First-principles data

Task: estimate the r2SCAN result for the Y3AsS2(10-10) surface (P-3m1) (6.8 Å film).
Answer: average nearest-neighbor distance ⟨dNN⟩ 2.674 angstrom, separation of the film's two opposite outermost atomic planes 5.584 angstrom and minimum interatomic distance 2.615 angstrom

Task: estimate the r2SCAN+SOC result for V substituting for Al in Pt3Al (I4/mcm) (1 in 8).
Answer: electronic DOS in a window of about ±0.4 eV centered on the Fermi energy 0.510 states/eV per atom

Q: What does rVV10 give for a two-dimensional crystal of nickel vanadium fluoride NiV2F12 (P-1) (1 layer)?
A: The magnetic moment is 0.13 μB/atom.

Task: estimate the LDA result for a sheet of In2Sb2Se3Te3 (C2/m) (1 layer) (remark: doubtful).
Answer: vacuum work function 5.51 eV

Task: estimate the HSE06 result for neutral aluminum on the calcium site (20-fold site) in Ca3Pt7Al2 intermetallic (C2/m) (36-atom cell).
Answer: electronic DOS in a window of about ±0.4 eV centered on the Fermi energy 0.288 states/eV per atom

Q: What does PBEsol give for MoRuRhCo intermetallic (Pmm2)?
A: The average bond length from Rh to its 12 closest atoms is 2.638 angstrom.

Task: estimate the HSE06+D3 result for a sheet of SbS2 (C2/m) (1 layer).
Answer: EA 3.09 eV

Task: estimate the r2SCAN result for I substituting for Br (next to 1 Bi) in Cs3Bi2Br9 (P-3m1) (1 in 18).
Answer: lattice parameter along the a axis 8.063 angstrom, unit cell dimension c 10.01 angstrom, mean distance between the dopant and the closest atom 2.948 angstrom and change in cell volume per atom 1.567 %

Task: estimate the LDA result for orthorhombic AgGaS2.
Answer: computed bandgap energy 0.90 eV
Measurements on AgGaS2 (Pna21) find a band gap of 2.7 eV (nanostructure, 295 K, optical absorption).

Q: What does HSE06 give for F substituting for C (6-fold site) in Nb2VCN2 (P3m1) (1 in 8)?
A: The electronic DOS in a window of about ±0.4 eV centered on the Fermi energy is 0.267 states/eV per atom.

Task: estimate the LDA result for the chalcopyrite ZnSiSb2(110) surface (10.7 Å film).
Answer: IP 4.87 eV

Task: estimate the HSE06 result for the hafnium zirconium boride HfZr2B6 (P-31m).
Answer: electronic DOS in a window of about ±0.4 eV centered on the Fermi energy 0.083 states/eV per atom

Q: What does r2SCAN give for zirconium substituting for copper in chalcopyrite CuBS2 (1 in 10)?
A: The lattice parameter along the a axis is 5.051 angstrom, the unit cell dimension c is 9.019 angstrom, the average distance from the dopant site to its 4 nearest neighbors is 2.465 angstrom and the change in cell volume per atom is 2.284 %.

Task: estimate the vdW-DF-cx result for the (010) face of sodium gold selenide NaAuSe2 (P21/c) (8.4 Å film).
Answer: IP 4.59 eV

Task: estimate the PBEsol result for neutral tin on the selenium site (site 4 of 4) in lead tin selenide Pb5Sn2Se7 (Immm) (28-atom cell) (remark: doubtful).
Answer: net spin magnetisation per cell 0.218 Bohr magnetons and largest local spin magnetic moment μ_spin 0.040 Bohr magnetons

Task: estimate the PBEsol result for In substituting for Ga in B2 CoGa (Pm-3m) (1 in 16).
Answer: lattice parameter along the a axis 2.857 angstrom, average distance from the dopant site to its 8 nearest neighbors 2.545 angstrom and change in cell volume per atom 1.811 %